Calculated properties

Q: What does r2SCAN give for trigonal ordered AlP₀.₅As₀.₅ [No. 156]?
A: The calculated smallest direct gap is 2.458 eV.

Task: estimate the HSE06@PBE result for rhombohedral ordered Mg₀.₅Zn₀.₅O [No. 160] (+2.25% uniaxial strain along [11-20]).
Answer: calculated smallest direct gap 3.394 eV
As measured, Mg0.5Zn0.5O (alloy, P63mc) has a band gap of 4.5 eV (film).

Task: estimate the PBEsol+D3 result for zinc-blende ZnS [F-43m].
Answer: calculated smallest direct gap 2.432 eV
Experimentally, it has a band gap of 3.6 eV (sphalerite).

Q: What does GW (G0W0 from PBE) give for 2H-SnS2 [P-3m1]?
A: The calculated smallest direct gap is 2.458 eV.
In experiments on SnS2 (P-3m1), the smallest direct gap is 2.88 eV (CdI2 type (C6), direct transition, optical absorption).

Q: What does PBEsol give for rhombohedral InBPSb [No. 160]?
A: The calculated smallest direct gap is 0.651 eV.

Task: estimate the PBEsol result for cuprite (Cu₂O) (+0.5% biaxial strain in the (001) plane).
Answer: calculated smallest direct gap 0.524 eV
Experimentally, unstrained Cu2O (cuprite, Pn-3m) has a band gap of 2.1 eV.

Q: What does r2SCAN give for CaC2-type BaO₂ (+3% shear strain between [110] and [001])?
A: The calculated smallest direct gap is 2.741 eV.

Q: What does PBEsol give for zinc-blende BeS (at 9 GPa)?
A: The calculated smallest direct gap is 5.516 eV.